Simulation summary

* Pb2Zn2Se3Te (space group Pm): PET-OMAD-S (machine-learned potential) modulus of rigidity (Hill average) 15.85 GPa, Young's modulus (Voigt–Reuss–Hill average) 42.07 GPa
* carbon (space group R-3, rhombohedral): Tersoff (force field) modulus of rigidity (Hill average) 345.4 GPa, Young's modulus (Voigt–Reuss–Hill average) 813.0 GPa, elastic stiffness constant C11 807.0 GPa, elastic stiffness constant C12 123.6 GPa, elastic stiffness constant C13 97.90 GPa, elastic stiffness constant C33 1720 GPa; vs lab value: C (diamond, Fd-3m): shear modulus 532.6 GPa (single crystal, GHz-ultrasonic interferometry), Young's modulus 1000 GPa (type IIa)
* antifluorite rubidium(I) oxide (space group Fm-3m, cubic): DFT-PBE modulus of rigidity (Hill average) 7.68 GPa, Young's modulus (Voigt–Reuss–Hill average) 20.71 GPa, elastic stiffness constant C11 55.32 GPa, elastic stiffness constant C12 6.46 GPa, elastic stiffness constant C44 2.59 GPa
* ScRh3Co3P4 (space group Pm, monoclinic): PET-OMat-S (machine-learned potential) modulus of rigidity (Hill average) 55.33 GPa, Young's modulus (Voigt–Reuss–Hill average) 151.9 GPa
* FeCoB2 (space group I-4m2, tetragonal): PET-OMat-S (machine-learned potential) modulus of rigidity (Hill average) 146.4 GPa, Young's modulus (Voigt–Reuss–Hill average) 371.7 GPa, elastic stiffness constant C11 390.6 GPa, elastic stiffness constant C12 204.6 GPa, elastic stiffness constant C13 182.7 GPa, elastic stiffness constant C33 506.3 GPa
* HfW2N3 (space group P-3m1): PET-OMAD-S (machine-learned potential) modulus of rigidity (Hill average) 122.3 GPa, Young's modulus (Voigt–Reuss–Hill average) 329.2 GPa, elastic stiffness constant C11 505.6 GPa, elastic stiffness constant C12 247.4 GPa, elastic stiffness constant C13 308.2 GPa, elastic stiffness constant C33 453.3 GPa
* Cd4Zn3S7 (space group Imm2, orthorhombic): Stillinger-Weber (force field) modulus of rigidity (Hill average) 36.03 GPa, Young's modulus (Voigt–Reuss–Hill average) 92.26 GPa, polycrystalline Poisson's ratio ν (Hill average) 0.280, longitudinal wave velocity of the polycrystalline aggregate 5.085 km s⁻¹, S-wave velocity of the polycrystalline material 2.809 km s⁻¹, Debye temperature from elastic constants 329.6 K
* AlBAs2 (space group P-4m2, tetragonal): DFT-r2SCAN modulus of rigidity (Hill average) 68.34 GPa, Young's modulus (Voigt–Reuss–Hill average) 166.3 GPa, elastic stiffness constant C11 193.7 GPa, elastic stiffness constant C12 26.64 GPa, elastic stiffness constant C13 61.58 GPa
* Al3P2As (space group I-4m2, tetragonal), in the unit cell of Ga3P2As: DFT (LDA) modulus of rigidity (Hill average) 44.77 GPa, Young's modulus (Voigt–Reuss–Hill average) 115.8 GPa, elastic stiffness constant C11 163.1 GPa, elastic stiffness constant C12 44.05 GPa, elastic stiffness constant C13 73.57 GPa
* molybdenum: CHGNet 0.3.0 (machine-learned potential) modulus of rigidity (Hill average) 48.15 GPa, Young's modulus (Voigt–Reuss–Hill average) 136.9 GPa, elastic stiffness constant C11 366.6 GPa, elastic stiffness constant C12 254.4 GPa, elastic stiffness constant C44 43.47 GPa, polycrystalline Poisson's ratio ν (Hill average) 0.422; vs lab value: shear modulus 126 GPa (bcc), Young's modulus 324 GPa (bcc), C11 463.7 GPa (single crystal, 273 K), C12 172 GPa (bcc, single crystal, 300 K, adiabatic), C44 110 GPa (bcc, single crystal, 298 K), Poisson's ratio 0.293 (bcc)
* B1 cadmium monosulfide: DFT-r2SCAN modulus of rigidity (Hill average) 38.62 GPa, Young's modulus (Voigt–Reuss–Hill average) 100.2 GPa, elastic stiffness constant C11 137.7 GPa, elastic stiffness constant C12 55.15 GPa, elastic stiffness constant C44 36.94 GPa; vs lab value: CdS (P63mc): shear modulus 15 GPa, Young's modulus 45 GPa
* TiRu (space group Pm-3m, cubic), in the unit cell of HfRu: MACE-MPA-0 (machine-learned potential) modulus of rigidity (Hill average) 63.71 GPa, Young's modulus (Voigt–Reuss–Hill average) 157.0 GPa, elastic stiffness constant C11 239.8 GPa, elastic stiffness constant C12 26.70 GPa, elastic stiffness constant C44 44.54 GPa, polycrystalline Poisson's ratio ν (Hill average) 0.232
* diiridium phosphide (space group Fm-3m, cubic): MACE-MPA-0 (machine-learned potential) modulus of rigidity (Hill average) 118.2 GPa, Young's modulus (Voigt–Reuss–Hill average) 311.4 GPa, elastic stiffness constant C11 553.4 GPa, elastic stiffness constant C12 149.1 GPa, elastic stiffness constant C44 81.25 GPa, polycrystalline Poisson's ratio ν (Hill average) 0.317
* indium mononitride: DFT (LDA) (remark: doubtful) modulus of rigidity (Hill average) 55.48 GPa, Young's modulus (Voigt–Reuss–Hill average) 147.5 GPa, elastic stiffness constant C11 225.2 GPa, elastic stiffness constant C12 115.6 GPa, elastic stiffness constant C13 94.69 GPa, elastic stiffness constant C33 239.5 GPa; vs lab value: C12 104 GPa (298 K); InN (P63mc): C11 225 GPa (film, grazing-incidence inelastic x-ray scattering), C13 108 GPa (film, grazing-incidence inelastic x-ray scattering), C33 265 GPa (film, grazing-incidence inelastic x-ray scattering)
* disodium telluride (space group P6_3/mmc, hexagonal): DFT-r2SCAN modulus of rigidity (Hill average) 8.18 GPa, Young's modulus (Voigt–Reuss–Hill average) 21.85 GPa, elastic stiffness constant C11 40.37 GPa, elastic stiffness constant C12 31.99 GPa, elastic stiffness constant C13 11.01 GPa
* ordered Sr0.5Ba0.5HfO3 (space group P4/mmm, tetragonal), in the unit cell of SrPbHf2O6: SevenNet-l3i5 (machine-learned potential) modulus of rigidity (Hill average) 100.3 GPa, Young's modulus (Voigt–Reuss–Hill average) 251.9 GPa, elastic stiffness constant C11 345.1 GPa, elastic stiffness constant C12 86.84 GPa, elastic stiffness constant C13 84.80 GPa, elastic stiffness constant C33 344.5 GPa
* RhRu2Ni (space group P3m1, trigonal): PET-OMat-S (machine-learned potential) modulus of rigidity (Hill average) 117.5 GPa, Young's modulus (Voigt–Reuss–Hill average) 304.9 GPa, elastic stiffness constant C11 431.1 GPa, elastic stiffness constant C12 154.2 GPa, elastic stiffness constant C13 160.1 GPa, elastic stiffness constant C33 444.0 GPa
* Mg4GeSiO8 (space group P3m1): rigid-ion Morse (force field) modulus of rigidity (Hill average) 49.33 GPa, Young's modulus (Voigt–Reuss–Hill average) 128.7 GPa, elastic stiffness constant C11 145.8 GPa, elastic stiffness constant C12 80.87 GPa, elastic stiffness constant C13 64.84 GPa, elastic stiffness constant C33 311.9 GPa
* CuAu3 (space group Pm-3m, cubic): RPBE modulus of rigidity (Hill average) 26.46 GPa, Young's modulus (Voigt–Reuss–Hill average) 73.89 GPa, elastic stiffness constant C11 135.6 GPa, elastic stiffness constant C12 110.4 GPa, elastic stiffness constant C44 43.27 GPa, polycrystalline Poisson's ratio ν (Hill average) 0.396
* PdSb3 (space group Im-3, cubic): SevenNet-0 (machine-learned potential) modulus of rigidity (Hill average) 12.26 GPa, Young's modulus (Voigt–Reuss–Hill average) 34.58 GPa, elastic stiffness constant C11 87.29 GPa, elastic stiffness constant C12 52.35 GPa, elastic stiffness constant C44 9.65 GPa, polycrystalline Poisson's ratio ν (Hill average) 0.410
* CoAl3 (space group P4/mmm, tetragonal): MACE-MPA-0 (machine-learned potential) modulus of rigidity (Hill average) 23.23 GPa, Young's modulus (Voigt–Reuss–Hill average) 64.28 GPa, elastic stiffness constant C11 173.5 GPa, elastic stiffness constant C12 64.29 GPa, elastic stiffness constant C13 68.69 GPa, elastic stiffness constant C33 103.7 GPa
* Na2Ba6BiSbO12 (space group R-3): SevenNet-l3i5 (machine-learned potential) modulus of rigidity (Hill average) 38.44 GPa, Young's modulus (Voigt–Reuss–Hill average) 98.94 GPa, elastic stiffness constant C11 135.6 GPa, elastic stiffness constant C12 62.61 GPa, elastic stiffness constant C13 40.99 GPa, elastic stiffness constant C33 137.9 GPa
* ordered ZnSn0.5Ge0.5N2 (space group Pc, monoclinic): PET-OMat-S+D3(BJ) (machine-learned potential) modulus of rigidity (Hill average) 79.59 GPa, Young's modulus (Voigt–Reuss–Hill average) 203.7 GPa
* ordered CuIn0.5Ga0.5O2 (space group P-3m1, trigonal): DFT-PBE modulus of rigidity (Hill average) 42.11 GPa, Young's modulus (Voigt–Reuss–Hill average) 114.2 GPa, elastic stiffness constant C11 173.0 GPa, elastic stiffness constant C12 78.14 GPa, elastic stiffness constant C13 98.87 GPa
* PbMnTe2 (space group C2/m, monoclinic): MACE-MPA-0 (machine-learned potential) modulus of rigidity (Hill average) 18.91 GPa, Young's modulus (Voigt–Reuss–Hill average) 49.72 GPa, highest Gamma-point phonon wavenumber of the calculated cell 128.6 1/cm, polycrystalline Poisson's ratio ν (Hill average) 0.315, longitudinal wave velocity of the polycrystalline aggregate 3.113 km s⁻¹, S-wave velocity of the polycrystalline material 1.619 km s⁻¹
* RuIr2Co2 (space group I4/mmm, tetragonal): MACE-MPA-0 (machine-learned potential) modulus of rigidity (Hill average) 164.2 GPa, Young's modulus (Voigt–Reuss–Hill average) 415.2 GPa, elastic stiffness constant C11 563.6 GPa, elastic stiffness constant C12 105.1 GPa, elastic stiffness constant C13 225.8 GPa, elastic stiffness constant C33 409.7 GPa
* MgCd2SeTe2 (space group P3m1): DFT-r2SCAN modulus of rigidity (Hill average) 14.57 GPa, Young's modulus (Voigt–Reuss–Hill average) 39.24 GPa, elastic stiffness constant C11 66.14 GPa, elastic stiffness constant C12 32.74 GPa, elastic stiffness constant C13 29.04 GPa
* AgCuAl3 (space group Cm, monoclinic): PET-OMAD-S (machine-learned potential) modulus of rigidity (Hill average) 33.66 GPa, Young's modulus (Voigt–Reuss–Hill average) 90.73 GPa, polycrystalline Poisson's ratio ν (Hill average) 0.348, longitudinal wave velocity of the polycrystalline aggregate 5.085 km s⁻¹, S-wave velocity of the polycrystalline material 2.456 km s⁻¹, Debye temperature from elastic constants 333.1 K
* IrCu (space group P-6m2, hexagonal): PET-OMat-S (machine-learned potential) modulus of rigidity (Hill average) 80.05 GPa, Young's modulus (Voigt–Reuss–Hill average) 214.4 GPa, elastic stiffness constant C11 401.5 GPa, elastic stiffness constant C12 192.3 GPa, elastic stiffness constant C13 124.0 GPa, elastic stiffness constant C33 337.2 GPa
* scandium orthoaluminate (space group Cm, monoclinic): SevenNet-l3i5 (machine-learned potential) modulus of rigidity (Hill average) 68.98 GPa, Young's modulus (Voigt–Reuss–Hill average) 174.5 GPa, polycrystalline Poisson's ratio ν (Hill average) 0.265, longitudinal wave velocity of the polycrystalline aggregate 7.654 km s⁻¹, S-wave velocity of the polycrystalline material 4.329 km s⁻¹, Debye temperature from elastic constants 648.0 K; vs lab value: ScAlO3 (Pnma): longitudinal speed of sound 9.25 km/s (polycrystal, bulk density 4.15 g/cm3); ScAlO3 (perovskite, Pnma): shear modulus 140 GPa (isotropic aggregate), transverse speed of sound 5.72 km/s (isotropic aggregate value)
* YPbPTe (space group P4/mmm, tetragonal): vdW-DF-cx modulus of rigidity (Hill average) 36.22 GPa, Young's modulus (Voigt–Reuss–Hill average) 91.39 GPa, elastic stiffness constant C11 119.2 GPa, elastic stiffness constant C12 63.54 GPa, elastic stiffness constant C13 11.99 GPa, elastic stiffness constant C33 161.7 GPa
* Ru9Rh (space group P-6m2, hexagonal): PET-OMat-S (machine-learned potential) modulus of rigidity (Hill average) 166.6 GPa, Young's modulus (Voigt–Reuss–Hill average) 419.3 GPa, elastic stiffness constant C11 525.0 GPa, elastic stiffness constant C12 170.9 GPa, elastic stiffness constant C13 157.7 GPa, elastic stiffness constant C33 583.8 GPa